Within r2SCAN, tetragonal Ge3Os2 [P-4c2, #116] is found to have a theoretical E_gap of 1.02 eV. Within r2SCAN, a (100)-oriented tetragonal In7Pt2Zr surface [I4/mmm, #139] is found to have a surface energy per unit area of 0.85 J/m². Within HSE06, Hg7Cd8OsTe8Se8 [P1] is found to have a theoretical E_gap of 0.11 eV. Within r2SCAN, a (110)-oriented orthorhombic BaCoO2 surface [Cmcm, #63] is found to have a surface energy per unit area of 0.72 J/m². tetragonal Si3Ta4W [I4/mcm, #140] was studied in r2SCAN, where its bulk modulus B_0 equals 240 GPa. monoclinic manganese metagermanate was studied in r2SCAN+U+rVV10, where its atomic volume equals 11.8 A^3/atom. In the lab, MnGeO3 (Pbca) shows a volume of 12.20 Å³/atom (diffraction). a (01-18)-oriented rhombohedral C3NTi4 surface [R-3m, #166] was studied in r2SCAN, where its adsorption energy of intact H2O (r²SCAN) equals -0.66 eV. Within r2SCAN, a (110)-oriented orthorhombic Al4Ba3Zn surface [Pmmn, #59] is found to have a surface energy per unit area of 0.54 J/m². Co2Ir [Cmcm] was studied in r2SCAN, where its atomic volume equals 12.1 A^3/atom. Within r2SCAN, the (010) surface of ScRh3Ga2 [Cmmm] is found to have a surface energy per unit area of 1.67 J/m². monoclinic AlCu2GaTe4 [C2, #5] was studied in r2SCAN+rVV10, where its theoretical E_gap equals 1.17 eV. In experiments on AlCu2GaTe4 (alloy, I-42d), the band gap is 1.45 eV (nanostructure). Within r2SCAN+rVV10, orthorhombic CaNi4Zn [Cmmm, #65] is found to have a G-modulus of 66 GPa and an elastic modulus of 169 GPa. orthorhombic NaO8Ta3 [Ibam, #72] was studied in DD-r2SCANH with spin-orbit coupling, where its bandgap difference (lowest direct − fundamental, DD-r2SCANH) equals 0.18 eV. orthorhombic ordered ScSe0.75S0.25 [Cmmm, #65] was studied in r2SCAN, from the elastic constants, where its longitudinal elastic wave velocity of the polycrystalline aggregate equals 5.70 km/s, its polycrystalline transverse sound velocity equals 3.15 km/s and its θ_D from the elastic constants C_ij equals 377 K. alpha-strontium uranate was studied in HSE06, where its theoretical smallest valence-to-conduction band separation at the same k-point equals 3.90 eV. Within r2SCAN, monoclinic Ag2HgS3SeSi [Cm, #8] is found to have a theoretical smallest valence-to-conduction band separation at the same k-point of 0.88 eV. cubic In31N32V [Pm-3m, #221] was studied in r2SCAN, where its bulk modulus B_0 equals 187 GPa. a (100)-oriented tetragonal Hf3LiN4 surface [I4/mmm, #139] was studied in the study of adsorption in HSE06 (starting from r2SCAN's structures), where its hydrogen adsorption energy calculated with the HSE06 hybrid functional equals -0.032 eV. Within r2SCAN, a (112)-oriented tetragonal CuNiSi2Y surface [I-4m2, #119] (NSP calculation) is found to have a WF of 4.34 eV. Within revTPSS, hexagonal AlN3Zr4 [P6_3/mmc, #194] is found to have a calculated density of 6.37 g/cm3 and a total density of states (TDOS) at E_F of 0.24 per eV per atom. a (010)-oriented orthorhombic BiP5 surface [Cmc2_1, #36] was studied in r2SCAN+rVV10, where its ionization potential equals 4.56 eV. The (10-11) surface of SrAl2Si2 [P-3m1] was studied in r2SCAN, where its F adsorption energy (r2SCAN) equals -1.627 eV. tetragonal Ga2GeTe4 [I-4, #82] was studied in HSE06 with spin-orbit coupling where it matters, averaged at 300 K, over all directions, where its ⟨m_h*⟩ (HSE06) equals 0.58 mₑ. Within r2SCAN, a (010)-oriented orthorhombic HfN3Y2 surface [Immm, #71] is found to have a surface energy per unit area of 1.25 J/m². TiV2O4 [P-1] was studied in r2SCAN+U+rVV10, where its bulk modulus B_0 equals 169 GPa. a (221)-oriented cubic Ho3Tl surface [Pm-3m, #221] was studied in r2SCAN, where its WF equals 3.37 eV. orthorhombic AlMnTa [Cmcm, #63] was studied in r2SCAN, where its largest atom-resolved magnetic moment equals 2.91 Bohr magnetons, its saturation magnetic polarisation J_s equals 0.00 T, its abs((N_↑ − N_↓)/(N_↑ + N_↓)) at E_F equals 0.00 % and its energetic preference for ferromagnetism over the lowest-lying alternative ordering equals -145 meV per magnetic atom. Within r2SCANh, Ga12Al3BiP16 [I-43m] is found to have an atomic volume of 20.9 A^3/atom. WRh7 [Cmmm] was studied in r2SCAN, where its net magnetic moment μ equals 0.00 μB/atom. Within r2SCAN, CdGa10O16 [R3m] is found to have a net magnetic moment μ of 0.00 μB/atom. Within r2SCAN, hexagonal GeMn3 is found to have a bulk modulus B_0 of 70 GPa. Experiment gives it a bulk modulus of 66 GPa (hexagonal, resonant ultrasound spectroscopy). Within r2SCAN, tetragonal K4O10U3 [I4/mmm, #139] is found to have an atomic volume of 16.6 A^3/atom.